First-principles data

monoclinic Cu<sub>6</sub>Sn<sub>5</sub> | r²SCAN | lattice constant a: 10.99 Å | lattice constant b: 7.282 Å | lattice constant c: 9.814 Å | density: 8.330 g/cm³ | mean distance to the nearest neighbour: 2.591 Å | β of the conventional cell: 98.42 °; vs expt.: a = 11.022, b = 7.282, c = 9.827 Å (on the paper's own axes); Cu6Sn5 (phase not stated): density 8.28 g/cm³ (298 K)
orthorhombic ordered Hf<sub>0.25</sub>Zr<sub>0.5</sub>Ti<sub>0.25</sub>N (Pmm2), ordering with Pmm2 symmetry, 46% of pairs unlike | GGA-PBE | lattice constant a: 3.130 Å | lattice constant b: 5.399 Å | lattice constant c: 5.412 Å | density: 8.440 g/cm³ | mean distance to the nearest neighbour: 2.230 Å
tetragonal SnS<sub>2</sub> (tin sulfide) (I4/m) | PBE+D3(BJ) | lattice constant a: 13.06 Å | lattice constant c: 3.737 Å | density: 3.811 g/cm³ | mean distance to the nearest neighbour: 2.538 Å | shortest distance from Sn to another atom: 2.516 Å; vs expt.: SnS2 (P-3m1): density 4.6 g/cm³ (specific gravity relative to water)
monoclinic ordered Sb<sub>2</sub>SeS<sub>0.5</sub>Te<sub>1.5</sub> (Cm) | GGA-PBEsol | lattice constant a: 18.32 Å | lattice constant b: 4.170 Å | lattice constant c: 7.414 Å | density: 6.280 g/cm³ | mean distance to the nearest neighbour: 2.751 Å | β of the conventional cell: 98.24 °
trigonal Au-Cu-Ag-Sn compound Au<sub>4</sub>CuAgSn<sub>6</sub> (P3m1), +0.5% uniaxial strain parallel to [0001] | GGA-PBEsol | lattice constant a: 4.292 Å | lattice constant c: 16.40 Å | density: 10.61 g/cm³ | mean distance to the nearest neighbour: 2.750 Å | shortest distance from Au to its first shell of neighbours: 2.588 Å | longest distance from Au to its first shell of neighbours: 2.857 Å
tetragonal CuMnSb (copper manganese antimonide) (I-4m2), +3% uniaxial strain parallel to [110] | GGA-PBEsol | lattice constant a: 4.278 Å | lattice constant c: 5.882 Å | density: 7.418 g/cm³ | mean distance to the nearest neighbour: 2.596 Å | shortest distance from Cu to its first shell of neighbours: 2.596 Å | longest distance from Cu to its first shell of neighbours: 2.596 Å
AgIn4AuSn4 (C2), +2.4% biaxial strain in the (010) plane | GGA-PBEsol | lattice constant a: 6.579 Å | lattice constant b: 11.46 Å | lattice constant c: 6.516 Å | density: 8.374 g/cm³ | mean distance to the nearest neighbour: 2.837 Å | shortest distance from Ag to its first shell of neighbours: 2.838 Å
tetragonal LaAgOSe (I4<sub>1</sub>md), under 4 GPa pressure | GGA-PBEsol | lattice constant a: 4.625 Å | lattice constant c: 13.95 Å | density: 7.610 g/cm³ | mean distance to the nearest neighbour: 2.349 Å | shortest distance from La to its first shell of neighbours: 2.296 Å | longest distance from La to its first shell of neighbours: 2.296 Å